| formula | symmetry | theory | result | expt. |
|---|---|---|---|---|
| orthorhombic hafnium(IV) oxide | Pbca | DFT (PBEsol) | ρ 9.090 g/cm^3; mean NN distance 2.036 Å; lattice parameter along the a axis 5.490 Å; unit-cell parameter b 9.804 Å; lattice parameter c 5.716 Å; mean bond length between the Hf site and its 6 nearest neighbours 2.075 Å | a = 5.06, b = 10.017, c = 5.228 Å (diffraction, on the paper's own axes); HfO2 (tetragonal, P42/nmc): density = 10.01 g/cm³ (theoretical density) |
| monoclinic Pb$_{4}$MnS$_{2}$Te$_{3}$ | C2/m | DFT (PBE) | max. atomic spin moment m$_{s}$ 4.660 Bohr magnetons | - |